Formula & Space group & System & Theory & Volume [Å³ per atom] & measured \\
\hline
ordered Cd0.75Zn0.25Se & P3m1, no. 156 & [11-20] axis strained uniaxially by +3% & PET-MAD-S 1.6 (machine-learned potential) & 27.5 & - \\
NiAs-type IrSn & - & - & PET-OMAD-S (machine-learned potential) & 19.2 & volume = 19.05 Å³/atom (diffraction) \\